Computed values

Task: estimate the PBE result for AsGa₃P₂ (Imm2) (+2.4% uniaxial strain along [001], other dimensions held).
Answer: theoretical minimum vertical band gap 0.808 eV

Task: estimate the PBE result for GaNb₂Ni₃ (P6₃/mmc).
Answer: magnetization M 0.0 μB per atom

Task: estimate the PBE+D3(BJ) result for ilmenite CdSnO3 (R-3).
Answer: average volume per atom 13 A^3/atom

Q: What does rigid-ion Morse (force field) give for Mn3Co2O5 (R-3m) (-2.25% biaxial strain in the (11-20) plane)?
A: The average volume per atom is 10 A^3/atom.

Task: estimate the SevenNet-0 (machine-learned potential) result for SrRuPt (Imma).
Answer: K0 133 GPa

Q: What does PBE give for Hf₂N₃Zr₂ (R3m) (-2.25% biaxial strain in the (10-10) plane)?
A: The lattice parameter c is 31.20 Å, the D_calc is 10.43 g cm⁻³, the nearest-neighbor distance averaged over all atoms is 2.233 Å, the minimum distance from N to its nearest neighbors is 2.195 Å, the distance from N to its farthest first-shell neighbor is 2.330 Å and the relative change in the (10-10) interplanar spacing is 1.597 %.

Q: What does r²SCAN give for InGa5As5Sb (P3m1) (-2.4% biaxial strain in the (0001) plane)?
A: The strain energy is 14.54 meV/atom and the mean in-plane stress σ∥ (positive = tensile) is -3.963 GPa.

Task: estimate the LDA result for MoSeTe (P-6m2) (-3% biaxial strain in the (0001) plane, other dimensions held) (remark: without LO-TO splitting).
Answer: highest-frequency Γ mode without LO–TO splitting 349 cm-1

Q: What does PBE give for a nanosheet of HfPt₂SSe₅ (-1% uniaxial strain along a shortest lattice vector)?
A: The theoretical electronic band gap is 0.7 eV.

Task: estimate the r²SCAN result for SiO2 (P3121).
Answer: average volume per atom 13 A^3/atom
As measured, it has a volume of 13.03 Å³/atom (diffraction).

Q: What does r²SCAN give for vacancy-ordered double perovskite Rb2SnBr6 (Fm-3m) (-2.25% biaxial strain in the (001) plane)?
A: The strain energy is 2.576 meV/atom and the mean in-plane stress σ∥ (positive = tensile) is -0.541 GPa.

Q: What does PET-OMAD-S (machine-learned potential) give for InB3N2P2 (Cm) (remark: doubtful: it includes the strain energy of another functional's geometry)?
A: The formation energy is -0.1 eV atom⁻¹.

Q: What does PET-OMat-S (machine-learned potential) give for C₆Nb₂TaTi₃ (P2/m)?
A: The average volume per atom is 11 A^3/atom.

Q: What does optB88-vdW give for CN₂Zr₃ (C2/m)?
A: The average volume per atom is 12 A^3/atom.

Q: What does HSE06+D3(BJ) give for MgS₂Se₂Zn₃ (Pm) (+3.6% shear strain between [001] and [100])?
A: The theoretical electronic band gap is 2.7 eV.

Task: estimate the PBE+D3 result for a sheet of GaSe (+3% uniaxial strain in its plane, at right angles to a shortest lattice vector, other dimensions held).
Answer: strain energy 6.156 meV/atom and uniaxial membrane stress (negative in compression) 2.037 N/m